Calculated properties

PET-MAD-S 1.6 (machine-learned potential) predicts that CPb3 (P-4m2) has a modulus of rigidity (Hill average) of 4.39 GPa, a Hill-averaged Young's modulus of 12.72 GPa, an elastic modulus C11 of 43.18 GPa, an elastic modulus C12 of 42.53 GPa, an elastic modulus C13 of 33.94 GPa and an elastic modulus C33 of 77.65 GPa.
DFT-PBEsol predicts that Al2GaN4Y (No. 12) (+1% uniaxial strain along [100], other dimensions held) has a theoretical direct gap Eg,dir of 1.899 eV.
DFT-PBEsol gives D022 Al3V (+1.2% biaxial strain in the (001) plane) a lowest Γ-point phonon frequency excluding acoustic modes (imaginary reported as negative) of 216.9 cm⁻¹.
PBE+D3(BJ) gives Sb2Te3 (No. 166) (+2% biaxial strain in the (0001) plane, other dimensions held) an average nearest-neighbor distance of 3.061 Å, a minimum first-shell distance around Sb of 3.031 Å and a longest Sb–neighbour distance in the first coordination sphere of 3.180 Å.
revPBE gives N5NbTi4 (No. 166) (+1.5% uniaxial strain along [11-20]) a density of states N(E) averaged over approximately EF ± 0.2 eV of 0.419 states/eV per atom.
DFT-PBE predicts that FePtPdNi (Cmmm) has a longest Ni–neighbour distance in the first coordination sphere of 2.816 Å.
DFT-PBEsol predicts that ZnIn2Se4 (I-4) (+2% biaxial strain in the (001) plane) has an atomic volume of 26.9 Å³ per atom. In experiments on unstrained ZnIn2Se4 (I-4), the volume is 26.60 Å³/atom (diffraction).
LAK gives SiSn (No. 119) a density of states N(E) averaged over approximately EF ± 0.2 eV of 0.368 states/eV per atom and an average electron speed at the Fermi level of 12.76 10⁵ m/s.
PET-MAD-S 1.6+D3(BJ) (machine-learned potential) gives Ge3Si2Sn7 (No. 156) (-2.4% uniaxial strain along [1-100]) an atomic volume of 28.8 Å³ per atom.
DFT-PBE gives KMnSe2 (R3m) (remark: not the ground state) a density of states N(E) averaged over approximately EF ± 0.2 eV of 0.526 states/eV per atom, an average electron speed at the Fermi level of 2.008 10⁵ m/s, a spin polarization around the Fermi energy of 100 % and a highest spin moment of any atom of 4.095 μ_B.
DFT-PBE gives Ga7AlP3As5 (Pm) an electron effective mass m* of 0.07 mₑ.
optB88-vdW predicts that hexagonal Ge2Sb2Te5 (+1% uniaxial strain along [11-20]) has an electron effective mass m* of 0.11 mₑ.
SCAN gives CSi6Sn (No. 160) (remark: doubtful) a density of states N(E) averaged over approximately EF ± 0.2 eV of 0.057 states/eV per atom.
DFT-PBEsol gives HfSi4TaZr2 (No. 25) a density ρ of 7.995 g/cc, an average nearest-neighbor distance of 2.666 Å, an a of 3.785 Å, a unit-cell edge length b of 7.522 Å, a length of lattice vector c of 4.773 Å and an avg. NN distance at the Hf site (12 neighbors) of 2.933 Å.
PBE+U gives GdNi4B4 (P42/nmc) an E_form of -0.41 eV atom⁻¹.
vdW-DF-cx predicts that CGeSi4 (No. 156) (-2% biaxial strain in the (0001) plane) has a density of states N(E) averaged over approximately EF ± 0.2 eV of 0.173 states/eV per atom.
rev-vdW-DF2 predicts that HfZrO4 (P-4m2) has an energy relative to the Pmmn ordering of -0.644 meV per atom.
DFT-PBEsol predicts that 2H-CuO2Sc has a lowest Γ-point phonon frequency excluding acoustic modes (imaginary reported as negative) of 51.83 cm⁻¹, a mean electronic dielectric constant ε∞ of 6.048, a directionally averaged long-wavelength refractive index of 2.459 and a signed birefringence (nε − nω) of -0.163.
DFT-PBEsol gives orthorhombic O4SnW an a of 5.579 Å, a unit-cell edge length b of 11.74 Å, a length of lattice vector c of 4.981 Å, a density ρ of 7.459 g/cc and an average nearest-neighbor distance of 1.912 Å. In the lab, it shows a = 5.627, b = 11.649, c = 4.997 Å (diffraction, on the paper's own axes).
DFT-PBE predicts that AlInO3 (No. 155) (on the lattice of GaAlO3) has an average nearest-neighbor distance of 1.892 Å and an avg. NN distance at the In site (6 neighbors) of 2.101 Å.
DFT-PBE predicts that Li4PbSe2I2 (P4/mmm) has a compression modulus of 23 GPa.
GW (G₀W₀@PBE) gives Mg3ZnO4 (Pm-3m) (at 10 GPa) a theoretical band gap of 4.89 eV.
SCAN predicts that AuPb4Rh (No. 97) (+2% biaxial strain in the (001) plane) has a density of states N(E) averaged over approximately EF ± 0.2 eV of 0.566 states/eV per atom.
PBE+D3(BJ) gives SSbScTe2 (No. 160) a theoretical direct gap Eg,dir of 1.085 eV.
DFT (LDA) predicts that ScIrSi3 (I4mm) has a density of states N(E) averaged over approximately EF ± 0.2 eV of 0.317 states/eV per atom.
PET-OMat-S (machine-learned potential) predicts that BaSrW2O6 (P4/mmm) (remark: without LO-TO splitting) has a top zone-centre optical mode of 582 cm⁻¹.
DFT-PBE gives AlGa2InO6 (No. 164) (-0.75% biaxial strain in the (10-10) plane) an electron effective mass m* of 0.24 mₑ.
DFT-PBEsol gives CoMnNi2 (No. 47) (-0.5% uniaxial strain along [100]) a longest Co–neighbour distance in the first coordination sphere of 2.469 Å and a ⟨ε⊥⟩ of 0.123 %.
DFT-PBEsol gives Ga7N4P3 (R3m) (+1% uniaxial strain along [0001]) a ⟨ε⊥⟩ of -0.245 %.
vdW-DF-C09 gives Au2Ag3In5Sn2 (Cm) (+2% biaxial strain in the (001) plane) a density of states N(E) averaged over approximately EF ± 0.4 eV of 0.359 states/eV per atom.
PBE+U predicts that Ca4EuGe5Zn5 (No. 156) has a highest spin moment of any atom of 6.740 μ_B.
DFT-PBEsol gives LaNO2Zr (No. 51) (at 10 GPa) an electron effective mass m* of 0.48 mₑ.